formula  symmetry  measured  method  shear modulus of a randomly oriented polycrystal [GPa]  polycrystalline elastic modulus E [GPa]  isotropic Poisson ratio ν  elastic tensor component C<sub>11</sub> [GPa]  elastic tensor component C<sub>12</sub> [GPa]  elastic tensor component C<sub>13</sub> [GPa]
potassium iodide  Fm-3m  shear modulus 6.2 GPa (cubic), Young's modulus 15 GPa (polycrystal, 298 K), Poisson's ratio 0.29 (isotropic average of measured elastic constants), C11 26.7 GPa (adiabatic), C12 4.3 GPa (cubic, single crystal, 298 K)  optB88-vdW  6.96  17.8  0.283  35.2  3.0  3.0
cerium(III) vanadate  I4<sub>1</sub>/amd  -  HSE06 hybrid DFT  39.9  107  0.347  200  36.8  78.6